Simulation summary

double perovskite calcium orthotellurate | DD-RSH-CAM with spin-orbit coupling | calculated energy by which the lowest direct gap exceeds the band gap with the DD-RSH-CAM functional 0.30 eV
CuAu2SbO4 in P1, (1 1 2) face | r2SCAN | surface formation energy 0.27 J/m²
FeIn3Ti2O10 in P21 | r²SCAN+U | calculated E_g^dir 2.65 eV | calculated band gap including spin-orbit coupling 2.59 eV
SrIn2 in P63/mmc | r²SCAN+rVV10 | density ρ 6.02 g/cm³ | atomization energy per atom 3.04 eV per atom | total DOS at the Fermi energy 0.098 per eV per atom
Mo3Zn2N in P4132, (211) surface | r²SCAN+rVV10 | surface formation energy 2.61 J/m²
DyRu2P2 in I4/mmm | r2SCAN | density ρ 9.16 g/cm³ | formation energy with respect to competing phases -32 meV per atom | total DOS at the Fermi energy 0.37 per eV per atom
Zr2TiN2 in C2/m | HSE06 | calculated bandgap 0.00 eV
Co2ZnB in C2/m | r²SCAN+rVV10 | max. atomic moment 1.27 μ_B | magnetization 0.00 T | Fermi-level spin polarization magnitude 0.00 % | min(E_non-FM) − E_FM -21 meV per magnetic atom
Mg2IrSn in P63/mmc | r2SCAN | net magnetization 0.00 μB/atom
HoSeBr in Pmmn, I interstitial | the study of a defect in DD-RSH-CAM (with r²SCAN+rVV10's lattice and size correction) (remark: 4f levels left out) | E_C − E_D (DD-RSH-CAM) 2.22 eV | DD-RSH-CAM acceptor transition level of the defect relative to the valence band maximum 1.64 eV | depth of the deepest CTL from the closest band edge (DD-RSH-CAM functional) 1.64 eV
L21 Ni2HfGa | r²SCAN+rVV10 | atomic volume 13.5 A^3/atom [observed: volume = 13.81 Å³/atom (diffraction)]
W5Si3 in I4/mcm | r²SCAN+rVV10 | net magnetization 0.00 μB/atom
PbSn2Ge in I-42d, (1 1 2) face | r²SCAN+rVV10 | surface formation energy 0.71 J/m²
Co3Ni8 in C2/m | r2SCAN | net magnetization 1.03 μB/atom
CePdSb in P63/mmc | r2SCAN | density ρ 8.20 g/cm³ | formation energy with respect to competing phases -84 meV per atom | atomization energy per atom 4.73 eV per atom
Mg2AsN3 in Cmc21, (1 0 0) face | r²SCAN+rVV10 | valence band maximum below the vacuum level 4.51 eV
KCuTiTe3 in P21/m | HSE06 | calculated bandgap 0.24 eV
Fe2Co3Ga in P-3m1, (11-20) surface | r2SCAN | surface formation energy 2.43 J/m²
Pt3Sn2 in Cmcm | r2SCAN | bulk modulus 158 GPa
Hg4TeSeS2 in I-42m | r²SCAN+rVV10 | formation energy from the elements -0.18 eV per atom
Mg4Hg4Si8P15N in P1, gap: own, wavelength: 589, thickness: 500 | r²SCAN with independent particles and r²SCANh's gap, at long wavelengths | zero-frequency IPA refractive index n(0) 3.02 | Δn(ω→0) in the IPA 0.102
sodium ditelluride (Na2Te2) in P63/mmc | r²SCAN+rVV10 | density ρ 3.99 g/cm³ | atomization energy per atom 2.65 eV per atom
Y6Bi17TcO36 in P1 | r2SCAN (remark: the magnetic order is undecided) | net magnetization 0.07 μB/atom
TiNbGaC in P-3m1 | r2SCAN | formation energy from the elements -0.73 eV per atom
ScIn2 in Cmmm | r²SCAN+rVV10 | G-modulus 43 GPa | Young's modulus of elasticity 108 GPa
AgMg2InS4 in Cmmm | the study of doping limits (r²SCAN+rVV10, against HSE06's band edges) | p-type pinning level E_pin − E_VBM 0.37 eV | E_CBM − E_pin for n-type doping -0.08 eV | higher of the two doping limits, each measured into the gap from its band edge 0.37 eV
NiTiTeO6 in P42nm | HSE06 | calculated E_g^dir 3.82 eV | density ρ 5.72 g/cm³ | formation energy with respect to competing phases -19 meV per atom
Sm8RhPd7Sb16 in I-4m2 | PBEsol (remark: 4f levels left out) | calculated bandgap 0.00 eV
Au2In2TeS3 in C2 | r2SCAN | density ρ 6.53 g/cm³ | formation energy with respect to competing phases 112 meV per atom | atomization energy per atom 3.23 eV per atom
MgTaRu2 in Fm-3m, neutral vacant Ru site, Ru-rich | r2SCAN | formation enthalpy 2.21 eV
Hf2Ni2Sn in P42/mnm | r2SCAN | calculated bandgap 0.00 eV
CuTaO3 in C2/m | a fit to the RPA's screening (on r²SCAN's bands) | inverse screening length 1.32 Å⁻¹